First-principles data

We ran r2SCAN on Ca2 Rh2 Zn1 in No. 71 and found that its ΔH_f is -0.49 eV per atom.

When O7 V2 Y2 in No. 119 is calculated with PBEsol, the crystallographic density D_x is 5.24 g/cc, the formation energy ΔE_cp relative to the most competing phases is 40 meV atom⁻¹ and the density of states at the Fermi energy is 0.27 per eV per atom.

We ran r2SCAN on F4 Sm1 Tl1 in No. 62 and found that its crystallographic density D_x is 7.60 g/cc and its formation energy ΔE_cp relative to the most competing phases is -1 meV atom⁻¹.

When Ag4 K3 Te4 in No. 217 is calculated with r2SCAN+rVV10, the volume per atom is 30.1 A^3/atom.

When Ni1 O4 W1 in No. 65 is calculated with r2SCAN, the volume per atom is 10.6 A^3/atom. Experimentally, Ni1 O4 W1 (P2/c) has a volume of 10.65 Å³/atom (diffraction).

When In1 Si31 Y16 in No. 42 is calculated with r2SCAN, the ΔH_f is -0.54 eV per atom.

We ran r2SCAN+rVV10 on the (100) surface plane of Bi8 Ga15 P8 Ru1 in No. 5 and found that its surface formation energy is 0.77 J m⁻².

When the (010) surface plane of C3 Nb1 Ti2 in No. 62 is calculated with the study of adsorption in HSE06+D4 (starting from r2SCAN's structures), the adsorption energy ΔE_H calculated with HSE06+D4 is -0.27 eV.

When the (120) surface of Cs2PbBi2 in Ibam is calculated with r2SCAN+rVV10, the surface formation energy is 0.21 J m⁻².

When Li4Ni3MnFe2W2O16 in Cm is calculated with r2SCAN+U, the bulk modulus is 130 GPa.

We ran derived from a search for surface states (r2SCAN+rVV10) on Cu1 N3 in No. 141 and found that its surface band gap as a percentage of the bulk gap at the semi-local level is 94 %.

When a neutral vacancy on the Ga sublattice in Ga1 N2 Ti3 in No. 194 is calculated with r2SCAN, the change in total cell magnetization due to one vacancy is 0.00 μB.

When the (10-11) surface plane of Al1 Fe8 Ta3 in No. 156 is calculated with r2SCAN, the surface formation energy is 2.72 J m⁻².

When SrCu2GeS4 in I-42m is calculated with HSE06+D3, the net spin moment is 0.00 μB per atom.

We ran r2SCAN on Cu1 Gd2 O4 in No. 139 and found that its calculated smallest direct band-gap energy E_g,dir is 0.96 eV.

We ran the study of adsorption in HSE06+D4 (starting from r2SCAN's structures) on the (001) surface plane of Cu1 Li1 O1 in No. 139 and found that its CO adsorption energy (HSE06+D4) is -0.38 eV.